{"compound": "zinc-blende aluminium arsenide", "space_group": "#216", "system": "+4.5% axial strain in the [001] direction", "method": "PBE+D3(BJ)", "remark": "without LO-TO splitting", "top optical phonon [cm-1]": 355, "experimental value": "unstrained AlAs (zinc blende, F-43m): highest zone-centre phonon = 363 cm⁻¹ (Raman)"}